First-principles data

Q: What does HSE06 hybrid DFT give for tetragonal MgInAlTe4 (I-4)?
A: The energy of formation is -0.68 eV/atom.

Q: What does r2SCAN meta-GGA give for orthorhombic ordered Sc0.5In0.5N (Pna21)?
A: The energy of formation is -0.99 eV/atom.

Q: What does r2SCAN+rVV10 give for monoclinic FeNb3Se10 (Pm)?
A: The energy of formation is -0.71 eV/atom.

Task: estimate the r2SCAN+rVV10 result for trigonal TlSnTe2 (P-3m1).
Answer: energy of formation -0.29 eV/atom

Task: estimate the DFT (PBEsol) result for CuSi (Immm).
Answer: energy of formation 0.00 eV/atom

Task: estimate the revTPSS result for Nb5Ga3 (I4/mcm).
Answer: energy of formation -0.42 eV/atom
In experiments on Nb5Ga3 (I4/mcm), the formation enthalpy is -212 kJ/mol (powder, high-temperature direct synthesis calorimetry).

Task: estimate the r2SCAN meta-GGA result for rhombohedral Sc5SbTe4 (R-3m).
Answer: energy of formation -1.31 eV/atom

Task: estimate the r2SCAN meta-GGA result for SrWN3 (C2/m).
Answer: energy of formation -0.80 eV/atom

Q: What does OFR2 give for Ni6AlSi (P4/mmm)?
A: The energy of formation is -0.44 eV/atom.

Task: estimate the r2SCAN+rVV10 result for monoclinic BaLaBi2S6 (P21/c).
Answer: energy of formation -1.42 eV/atom

Task: estimate the DFT (PBEsol) result for HfTi2C2 (R-3m).
Answer: energy of formation -0.78 eV/atom

Q: What does r2SCAN meta-GGA give for orthorhombic Ti3CSb (Cmcm)?
A: The energy of formation is -0.78 eV/atom.